Simulation summary

crystal, symmetry, case, functional, computed smallest direct gap [eV], experiment
MgZnO2, "R-3m, rhombohedral", -, PBEsol, 2.030, "MgZnO2 (alloy, P63mc): band gap 4.5 eV (film)"
polar orthorhombic HfO2, "Pca21, orthorhombic", +1% strain applied along the [100] axis, HSE06@PBE, 6.540, "unstrained HfO2 (monoclinic, P21/c): smallest direct gap 5.61 eV (powder, 300 K, diffuse reflectance)"
SnSi3O8, C2, -, PBE, 3.408, -
Ga3SbAs2, "P3m1, trigonal", -, PBE0, 1.200, -
W4Se5Te3, "P3m1, trigonal", -, r2SCAN+rVV10, 1.069, -
ScGaN2, R-3m, "+1% biaxial strain in the (10-10) plane, other dimensions held", PBE, 2.476, -
CdZnS2, R3m, -, PBE, 1.317, -
HfSnS2Se2, "P3m1, trigonal", "(0001) biaxial strain, ε_∥ = +2%, ε_⊥ = 0", HSE06@PBE, 1.537, -